DFT-PBEsol run on antiperovskite OSnSr3 finished: modulus of rigidity (Hill average) = 38.72 GPa, aggregate Young's modulus Y (VRH) = 91.85 GPa, c11 = 96.01 GPa, c12 = 25.13 GPa, c44 = 41.08 GPa, Voigt-Reuss-Hill Poisson ratio ν_VRH = 0.186
PBEsol+SOC run on Tb2O2Te (I4/mmm) finished: magnetic moment per atom = 2.37 μB/atom
DFT (LDA) run on FeMn3Ni2 (P4/mmm, no. 123) finished: calculated band gap = 0.00 eV
WC run on As3Ca2Pd4Sb (P-4m2, no. 115) (remark: doubtful: it includes the strain energy of another functional's geometry) finished: ΔE_f = -0.72 eV/atom
HSE06+D3 run on C4H6N6O3 (C2/c, no. 15), +1.2% (001) biaxial strain finished: lattice constant a = 12.91 angstrom, b = 8.837 angstrom, c = 7.058 angstrom, mass density = 1.673 g/cm3, mean NN distance = 1.144 angstrom, shortest bond length from O to its first coordination sphere = 0.992 angstrom; vs measured: C4H6N6O3 (C2/c): a = 12.844, b = 8.919, c = 6.988 Å (100 K, X-ray diffraction, on the paper's own axes)
PET-OMat-S (machine-learned potential) run on Al6CoNi3Pt2 (Amm2, no. 38) (remark: without LO-TO splitting) finished: highest-frequency Γ mode without LO–TO splitting = 366 1/cm
DFT-PBEsol run on BaSr3Zr4O12 (P-42m), +0.5% biaxial strain in the (001) plane (remark: doubtful) finished: hole effective mass (harmonic mean over directions) = 3.249 m₀
HSEsol run on BeCaHP (P3m1, no. 156) finished: effective mass of electrons = 0.52 m₀
DFT-r2SCAN run on C3Hf2N4Zr5 (R3m, no. 160), at 4 GPa finished: electronic density of states near the Fermi level (within about 0.4 eV) = 0.230 states/eV per atom
MS1 run on Sc3Co4Zn (R-3m) (remark: doubtful: it includes the strain energy of another functional's geometry) finished: ΔE_f = -0.27 eV/atom
DFT (LDA) run on FeCo2Ga (P4/mmm) finished: lowest ω_opt(Γ) (< 0 if imaginary) = 123.4 1/cm
HSE06+D3 run on C22F14 (P21/c, no. 14) finished: shortest bond length from F to its first coordination sphere = 1.326 angstrom, distance from F to its farthest first-shell neighbor = 1.337 angstrom
rVV10 run on S2V (R-3m, no. 166) (remark: not the ground state; doubtful) finished: volume per atom = 18.9 Å3/atom
DFT-PBEsol run on Al8CoIrPt4 (C2/m, no. 12) finished: volume per atom = 14.8 Å3/atom
PET-MAD-S 1.6 (machine-learned potential) run on AgBiTe2 (R3m) finished: volume per atom = 37.5 Å3/atom; vs measured: AgBiTe2 (P-3m1): volume = 29.89 Å³/atom (diffraction)
DFT-r2SCAN run on Al2C2Cr3Mo (P3m1, no. 156), +1% (10-10) biaxial strain finished: c = 12.99 angstrom, mass density = 5.867 g/cm3, mean NN distance = 2.152 angstrom, shortest bond length from Mo to its first coordination sphere = 2.105 angstrom, distance from Mo to its farthest first-shell neighbor = 2.115 angstrom, strain along the (10-10) plane normal = -0.541 %